compound & space group & case & theory & calculated energy gap [eV] & observed \\
\hline
Ga₂AlP₃ & P3m1 & - & PBE+SOC & 1.57 & - \\
wurtzite InSb & P6₃mc & (112̄0) slab, 9.2 Å film & GGA-PBEsol & 1.01 & bulk InSb (sphalerite, F-43m): band gap = 0.18 eV (at Γ) \\
antifluorite Li₂S & Fm3̄m & (1 1 1) slab, 6.6 Å film & HSE06@PBE & 4.35 & - \\
YIn₃Ga₃AlN₈ & Pm & - & HSE & 1.67 & - \\
Ni₂AuSn & - & (110) film, about 9 Å thick, with Sb for the outermost Sn & GGA-PBEsol & 0.00 & - \\
LaFeGe₃ & I4mm & (1 0 0) slab, 6.5 Å film & GGA-PBEsol & 0.00 & - \\
hexagonal LaCl₃ & P6₃/m & (0001) slab, 4.3 Å film & GGA-PBEsol & 4.87 & bulk LaCl3 (P63/m): band gap = 7.0 eV \\
Ta2MoCN2 & Amm2 & - & GGA-PBEsol & 0.00 & - \\
TiNbO₄ & I4̄m2 & (1 0 0) slab, 7.8 Å film & revPBE & 0.00 & - \\
Sc₃Ga₂N₅ & C2/m & (0 0 1) slab, 9.8 Å film & GGA-PBEsol & 0.88 & - \\
In & R3̄m & (101̄1) slab, 8.6 Å film & RPBE & 0.00 & bulk In (I4/mmm): band gap = 0 eV (a metal, no gap) \\
ScRuGe & P6̄2m & (101̄0) slab, 5.9 Å film & DFT-LDA & 0.00 & - \\
PbSn₂O₃ & P2₁/m & - & HSE06@PBE & 1.18 & - \\
akimotoite (MgSiO₃) & - & (112̄0) slab, 7.1 Å film & GGA-PBEsol & 3.62 & bulk MgSiO3 (enstatite, Pbca): band gap = 8.8 eV (300 K, normal-incidence specular reflectance) \\
SrCd₂Sb₂ & P3̄m1 & (112̄0) slab, 9.6 Å film & GGA-PBEsol & 0.74 & - \\
ZrS₂ & P2₁/c & (0 0 1) slab, 12.4 Å film & HSE06@PBE & 2.02 & bulk ZrS2 (P-3m1): band gap = 1.82 eV \\